{"compound": "AlSb", "space_group": "F-43m", "system": "-0.8% uniaxial strain along [110]", "method": "PBEsol", "wavenumber of the lowest-lying optical phonon at the Brillouin zone centre (negative if imaginary) [cm⁻¹]": 311.3, "average electronic part of the relative permittivity": 11.82, "expt.": "unstrained AlSb (F-43m): electronic permittivity = 10.2 (optical dielectric constant)"}
{"compound": "fluorite hafnium dihydride", "space_group": "Fm-3m", "method": "PET-OMat-S (machine-learned potential)", "remark": "doubtful: the cell is unstable against strain in DFT", "elastic constant C11 [GPa]": 77.62, "elastic constant C12 [GPa]": 158.2, "elastic constant C44 [GPa]": -18.06}
{"compound": "rhombohedral HfNb2TaC4", "space_group": "R3m", "method": "PET-OMat-S (machine-learned potential)", "elastic constant C44 [GPa]": 200.4, "VRH Poisson's ratio": 0.242, "polycrystalline longitudinal elastic wave velocity v_l [km/s]": 6.897, "v_t (polycrystal) [km/s]": 4.024, "Debye temperature from elastic wave velocities [K]": 586.7}
{"compound": "monoclinic SnGe4SSe4", "space_group": "C2/m", "system": "(001) biaxial strain, ε = +0.5%", "method": "PET-OMAD-S (machine-learned potential)", "mean atomic volume [Å³ per atom]": 22.0}
{"compound": "trigonal Al4Se3S", "space_group": "P3m1", "system": "(0001) biaxial strain, ε = +0.8%", "method": "PBE+D3(BJ)", "remark": "without LO-TO splitting", "highest-frequency Γ mode without LO–TO splitting [cm⁻¹]": 467}
{"compound": "α-tantalum hemicarbide", "system": "under an applied pressure of 10 GPa", "method": "PET-MAD-S 1.6 (machine-learned potential)", "mean atomic volume [Å³ per atom]": 13.3, "expt.": "Ta2C (P-3m1) at ambient pressure: volume = 13.77 Å³/atom (293 K, diffraction)"}
{"compound": "tetragonal FeNi2Nb4As8", "space_group": "P-4m2", "method": "PBE", "lattice parameter a [angstrom]": 3.791, "c-axis length [angstrom]": 17.02}
{"compound": "tetragonal BVO4", "space_group": "I-4", "method": "GW (G₀W₀@PBEsol)", "calculated lowest direct band-gap energy E_dir [eV]": 5.312}
{"compound": "zincblende germanium carbide", "space_group": "F-43m", "system": "+3% biaxial strain parallel to (001), zero out-of-plane strain", "method": "PBEsol", "static dielectric constant": 11.7}
{"compound": "tetragonal LaMn2Ge2", "space_group": "I4/mmm", "system": "applied [001]–[100] shear of +1.12%", "method": "PBE", "mean nearest-neighbor separation [angstrom]": 2.590, "shortest bond length from La to its first coordination sphere [angstrom]": 3.187, "distance from La to its farthest first-shell neighbor [angstrom]": 3.466}
{"compound": "Bi2InGaO6", "space_group": "P-6m2", "system": "at 3 GPa", "method": "SCAN", "calculated E_gap [eV]": 1.49}
{"compound": "rocksalt lead selenide", "space_group": "Fm-3m", "method": "PET-OMat-S (machine-learned potential)", "mean atomic volume [Å³ per atom]": 30.0, "expt.": "volume = 28.71 Å³/atom (diffraction)"}